Formula; Space group; System; Method; Remark; Electron band mass [mₑ]; experiment
C6H5FN2; #2; at p = 4.5 GPa; r2SCAN+D4; doubtful; 3.92; -
Cs2TeCl4Br2; I4/mmm; -; optB88-vdW; -; 0.51; -
GaN; #136; -; HSEsol; -; 0.21; GaN (P63mc): electron mass 0.22 m_e (300 K, experimental literature value)
Na2BaSiSe4; #121; -; PBEsol; -; 0.43; -
Pb3ZnTaNbO9; #156; -; PBEsol; -; 0.39; -
SnO; Pmn21; +4.5% shear strain between [100] and [001]; rev-vdW-DF2; -; 0.34; -
CaSnO3; #148; -; TASK; -; 0.48; -
ordered MoTe1.25S0.75; #8; -; r2SCAN+rVV10; doubtful; 0.74; -
VS2H; #160; +3% strain along [1-100], no Poisson relaxation; r2SCAN-L; doubtful; 1.71; -
CO2-III; #64; at p = 6 GPa; r2SCAN+D3(BJ); -; 1.17; -
CdZnGeSe4; I-4; -4.5% biaxial strain in the (001) plane; r2SCAN; -; 0.17; -
Na2BaBe2F8; R-3m; on the lattice of Na2SrBe2F8; PBEsol; -; 0.54; -